First-principles data

At the HSE06 level, BeRbP (space group P6_3/mmc) (lattice parameters set to KBeP values) shows a theoretical band gap of 1.67 eV.

At the PBEsol+DMFT level, CoCu2Br4 (space group I-42m) shows a theoretical band gap of 2.27 eV.

According to PBEsol, ZrSrN2 (space group R-3m) (ε_biax = +3.6% in the (0001) plane, all other strains zero) has a theoretical band gap of 0.35 eV.

At the PBEsol level, NbLaO4 (space group Cmc2_1) shows a theoretical band gap of 2.98 eV. When NbLaO4 (monoclinic fergusonite, C2/c) is measured, the band gap is 4.35 eV (powder, UV-vis diffuse reflectance).

At the B1WC level, Cd3S2Se (space group Pmn2_1) shows a theoretical band gap of 1.64 eV.

According to DD-PBE0, YSCl (space group Pmmn) has a theoretical band gap of 4.64 eV.

At the HSE06 level, Ga6NiCa (space group P4/mmm) (lattice parameters set to CaAuGa6 values) shows a theoretical band gap of 0.00 eV.

According to sX-LDA, Ga3N2As (space group P6_3mc) has a theoretical band gap of 0.00 eV.

At the HSE06 level, Hf2Sc2O7 (space group C2/m) shows a theoretical band gap of 6.09 eV.

At the TM level, CaLa2SnN (space group P4/mmm) shows a theoretical band gap of 0.00 eV.

At the HSE06 level, GaAl4As5 (space group R3m) shows a theoretical band gap of 2.03 eV.

According to LDA, ScNiSn (space group F-43m) has a theoretical band gap of 0.00 eV.